DFT results

1. B2PAs (R3m): WC computed smallest direct gap 2.821 eV
2. vacancy-ordered double perovskite Cs2TeBr6 (Fm-3m), +1.5% uniaxial strain along [001]: r2SCAN0 computed smallest direct gap 3.812 eV
3. HfSSe (C2/m), at 6 GPa: B1WC computed smallest direct gap 1.008 eV
4. SrGe2I6 (C2/m), biaxial ε∥ = -2%, (001) plane: evGW0@r2SCAN computed smallest direct gap 3.629 eV
5. BeP2 (P21/c), under 5 GPa: PBEsol computed smallest direct gap 0.884 eV
6. cinnabar-type HgTe, uniaxial strain ε = -2.4% along [0001]: HSE06 computed smallest direct gap 1.345 eV, optical transition energy (median) 3.655 eV, strain energy 1.644 meV atom⁻¹, uniaxial normal stress (compression negative) -0.650 GPa; vs measured: unstrained HgTe (F-43m): band gap 0.0 eV (300 K)
7. MgB4 (Pnma), biaxial ε∥ = -1.2%, (100) plane: HSE06 computed smallest direct gap 1.108 eV, mh* (harmonic average over directions) 0.238 m_e, strain energy 3.134 meV atom⁻¹, mean in-plane stress σ∥ (positive = tensile) -4.686 GPa
8. benzene I (C6H6), biaxial ε∥ = +1.5%, (010) plane: HSE06+D3(BJ) (remark: doubtful: the cell isn't fully relaxed) computed smallest direct gap 5.484 eV, mh* (harmonic average over directions) 2.290 m_e, strain energy 0.164 meV atom⁻¹, mean in-plane stress σ∥ (positive = tensile) 0.118 GPa; vs measured: unstrained C6H6 (Pbca): band gap 8.0 eV (upper end of the quoted range of measured gaps)
9. ZnS (P3m1), at 6 GPa: r2SCAN computed smallest direct gap 3.017 eV; vs measured: ZnS (sphalerite, F-43m): band gap 3.8 eV (p-type)
10. palmierite-type Sr3V2O8, biaxial ε∥ = -1.5%, (0001) plane: B1WC computed smallest direct gap 5.397 eV; vs measured: unstrained Sr3V2O8 (rhombohedral, R-3m): optical gap 3.85 eV (fundamental absorption boundary, optical absorption)
11. SO2 (P21): HSE06+D3(BJ) computed smallest direct gap 4.539 eV
12. Bi3SbSeTe5 (Pm), biaxially strained by +1% in the (001) plane, cell otherwise fixed: mTASK computed smallest direct gap 0.860 eV
13. Sr2LaTaO6 (C2/m), biaxial ε∥ = -3%, (001) plane: DD-r2SCANH computed smallest direct gap 6.146 eV
14. PbHgSe2 (I-42d): evGW0@r2SCAN computed smallest direct gap 1.963 eV
15. X2-Sc2SiO5, biaxial ε∥ = +1.5%, (001) plane: PBEsol computed smallest direct gap 4.458 eV
16. SnPtS2Se2 (Pm), in the unit cell of TiPtS2Se2: HSE12s computed smallest direct gap 1.375 eV
17. LuSbO4 (P2/c): HSE06 computed smallest direct gap 4.162 eV
18. Cs2HfClBr5 (I4mm): r2SCAN computed smallest direct gap 3.685 eV
19. SnS2O8 (C2/m): GW (G0W0@HSE06) computed smallest direct gap 6.582 eV
20. Hf3Sn2S3Se7 (P3m1): HSE06 computed smallest direct gap 1.681 eV
21. Ag2SnS2Te (Cmc21), +1% uniaxial strain along [100]: HSE06 computed smallest direct gap 1.205 eV, strain energy 0.326 meV atom⁻¹, uniaxial normal stress (compression negative) 0.417 GPa
22. Pb3SrTa2O9 (P-3m1), on the lattice of Ba3SrTa2O9: HSEsol computed smallest direct gap 3.687 eV
23. In2Ga2Al3As7 (R3m): HSE06 computed smallest direct gap 1.009 eV, optical transition energy (median) 4.735 eV
24. CdSnCl6 (R-3): HSE06 computed smallest direct gap 3.311 eV, optical transition energy (median) 9.474 eV
25. C8H10N2 (P21/c): HSE06+D3(BJ) computed smallest direct gap 7.848 eV, mh* (harmonic average over directions) 1.697 m_e
26. CI2OS (P21/c): HSE06+D3(BJ) computed smallest direct gap 3.029 eV, mh* (harmonic average over directions) 1.550 m_e, modulus of rigidity (Hill average) 5.29 GPa, E_Hill 13.30 GPa, Poisson's ratio (Voigt–Reuss–Hill average) 0.258
27. KBa2O6Br (R-3), in the unit cell of KBa2O6I: HSE06 computed smallest direct gap 3.474 eV, optical transition energy (median) 10.82 eV
28. Ba4SrMgN2Bi2 (Cmmm): HSE12 computed smallest direct gap 0.380 eV
29. Ca2Ni2O5 (P4/mmm): HSE06 (remark: doubtful) computed smallest direct gap 0.962 eV
30. Na2BiSbO4 (C2): PBEsol computed smallest direct gap 1.028 eV
31. GaBN2 (Aem2): HSEsol computed smallest direct gap 4.540 eV
32. alpha-Y2Si2O7 (P-1), +1% uniaxial strain along [001], other dimensions held: PBEsol computed smallest direct gap 4.862 eV